First-principles data

Within PBE+D3(BJ), Zr2Pd3AlCl2 (I-4m2) is found to have a density of states N(E) averaged over approximately E_F ± 0.2 eV of 0.517 states/eV per atom.

Bi2O6SrTi (R32) was studied in AM05 (remark: doubtful: it includes the strain energy of another functional's geometry), where its formation energy from the elements equals -1.9 eV atom⁻¹.

Within MACE-MPA-0 (machine-learned potential), Al4C5HfNb (R3m) is found to have a G_VRH of 109.3 GPa, a Hill-averaged Young's modulus of 278.8 GPa, a stiffness matrix element C11 of 390.9 GPa, a stiffness matrix element C12 of 172.1 GPa, a stiffness matrix element C13 of 111.0 GPa and a stiffness matrix element C33 of 316.8 GPa.

Ca2O6SnTi (Pmm2) was studied in DFT (PBE), where its hole effective mass (harmonic mean over directions) equals 1.634 mₑ.

rock-salt SbSc (Fm-3m) (uniaxial ε_[001] = +2%, ε_⊥ = 0) was studied in SevenNet-0 (machine-learned potential) (remark: without LO-TO splitting), where its highest phonon wavenumber at q = 0 (without LO–TO splitting) equals 134 1/cm.

C3Ge2HfSi4 (I-4m2) (uniaxial ε_[001] = -3%, ε_⊥ = 0) was studied in TPSS, where its theoretical band-gap energy equals 0.0 eV.

Within PET-OMat-S (machine-learned potential), rock-salt MgTe is found to have a polycrystalline longitudinal elastic wave velocity v_l of 4.324 km s⁻¹, a polycrystalline shear wave velocity of 2.591 km s⁻¹ and a Debye temperature (elastic) of 285.8 K.

HfZr3C2N2 (Cm) (+1.5% biaxial strain in the (100) plane, other dimensions held) was studied in PET-MAD-S 1.6 (machine-learned potential), where its energy relative to the unstrained structure equals 9.190 meV atom⁻¹ and its average in-plane normal stress (+ tensile, − compressive) equals 7.624 GPa.

Within HSE06@PBE, F3Lu (P-3m1) (uniaxial strain ∥ [0001]: -3.6%) is found to have a theoretical band-gap energy of 9.9 eV.

Within PBE+D3(BJ), 1T-NbSe2 (biaxial ε_∥ = -1%, (0001) plane) is found to have a mean atomic volume of 20 Å^3/atom. Experiment gives unstrained NbSe2 (P-6m2) a volume of 21.56 Å³/atom (diffraction).

NbO8Sc2Ta (P2) (uniaxial strain ∥ [100]: -2.4%) was studied in MACE-MPA-0 (machine-learned potential), where its energy relative to the unstrained structure equals 3.253 meV atom⁻¹ and its uniaxial stress (tension positive) equals -3.554 GPa.

Within HSE06 hybrid DFT, BaOSeSr (P4/mmm) is found to have a theoretical band-gap energy of 2.9 eV.

Within PET-OMat-S (machine-learned potential), Hg3S2Te (P3m1) is found to have a mean atomic volume of 30 Å^3/atom.

AlBN2 (P3m1) was studied in SevenNet-0 (machine-learned potential), where its formation energy from the elements equals -1.0 eV atom⁻¹.

Within r2SCAN meta-GGA, GaIn2O6Sc (R3) is found to have a theoretical lowest direct band-gap energy E_dir of 3.122 eV.

Hf3NbO8 (Pm-3m) (at 1.5 GPa) was studied in DFT (PBEsol), where its lattice parameter a equals 5.013 Å, its ρ equals 9.969 g/cm3, its average nearest-neighbour interatomic distance equals 2.162 Å, its shortest O nearest-neighbour distance equals 2.158 Å, its maximum first-shell bond length around oxygen equals 2.175 Å and its (V − V_0)/V_0 equals -0.533 %.